Computed values

1. tetragonal Ru2MoZr3 in P4/mmm: PET-OMat-S (machine-learned potential) softest optical mode frequency at q = 0 (negative if unstable) 75.08 cm⁻¹
2. trigonal SrLi2Se2 in P-3m1: DFT (r2SCAN) calculated bandgap energy 3.4 eV
3. rhombohedral TaK3SeTe3 in R3m: N12 calculated minimum direct band gap 1.306 eV
4. tetragonal CuNaFrPo2 in I-4m2: PET-MAD-S 1.6 (machine-learned potential) (remark: doubtful: it relaxed to a cell whose proportions differ from the given one's by over 8%) enthalpy of formation -0.5 eV atom⁻¹
5. hexagonal GaInBP3 in P6_3mc, biaxial ε∥ = -2%, (0001) plane: DFT-PBEsol atomic volume 18 Å³ per atom
6. HfZrIr4Ga2 in Cmmm: hybrid DFT (HSE06) electronic DOS in a window of about ±0.4 eV centered on the Fermi energy 0.179 states/eV per atom, polycrystalline shear modulus in the Voigt-Reuss-Hill approximation 106.4 GPa, Young's modulus (Voigt–Reuss–Hill average) 277.6 GPa, highest zone-center phonon frequency of the computed cell 268.5 cm⁻¹, mixing energy relative to HfIr2Ga and ZrIr2Ga in the I4/mmm structure -0.073 meV per atom, polycrystalline Poisson's ratio ν (Hill average) 0.304
7. orthorhombic Ni2TiLa in Amm2: DFT (r2SCAN) average band velocity magnitude at EF 2.673 10⁵ m/s, free-carrier plasma energy averaged over all directions 3.654 eV, ⟨ρλ⟩ (orientational average) 11.67 10⁻¹⁶ Ω m²
8. tetragonal In2Ba2O5 in P4/mmm: DFT-PBEsol (remark: doubtful: the gap is so narrow that the bands may be inverted) directionally averaged hole effective mass (harmonic mean) 0.846 m₀
9. monoclinic Ni2MgO3 in C2/m: DFT-PBEsol (remark: doubtful) directionally averaged hole effective mass (harmonic mean) 2.122 m₀
10. orthorhombic ordered In0.75Ga0.25As0.75Sb0.25 in Pmm2: DFT-PBEsol (remark: without LO-TO splitting) highest phonon wavenumber at q = 0 (without LO–TO splitting) 236 cm⁻¹
11. RhCu5 in P4/mmm, on the lattice of AuCu5: DFT-PBEsol 300 K lattice-scattering resistivity in the basal plane 8.585 μΩ·cm, phonon resistivity ρph parallel to c at T = 300 K 13.72 μΩ·cm, electron-phonon mass enhancement parameter λ 0.255, mean free path of electrons at 300 K 10.97 nm
12. cubic Ag3Pt in Pm-3m, under uniaxial strain of +2% in the [111] direction: DFT-PBEsol softest optical mode frequency at q = 0 (negative if unstable) 112.7 cm⁻¹
13. orthorhombic ordered Sn0.25Si0.75O2 in Immm, in the SnGe3O8 lattice: DD-RSH-CAM+SOC calculated minimum direct band gap 5.536 eV
14. calcium ferrite-type In2SrO4, biaxial ε∥ = -1%, (010) plane: DFT (r2SCAN) static relative permittivity 13; vs observed: unstrained In2SrO4 (Pnma): static permittivity = 11.2 (polycrystal, infrared reflectivity)
15. C15 Co2Yb, biaxial ε∥ = +3%, (001) plane: hybrid DFT (HSE06) (remark: doubtful) atomic volume 18 Å³ per atom; vs observed: unstrained Co2Yb (Fd-3m): volume = 15.04 Å³/atom (diffraction)
16. tetragonal CuLaP in I4_1md, in the LaRhP lattice: DFT-PBEsol 300 K lattice-scattering resistivity in the basal plane 67.75 μΩ·cm, phonon resistivity ρph parallel to c at T = 300 K 88.48 μΩ·cm, electron-phonon mass enhancement parameter λ 0.515, mean free path of electrons at 300 K 3.160 nm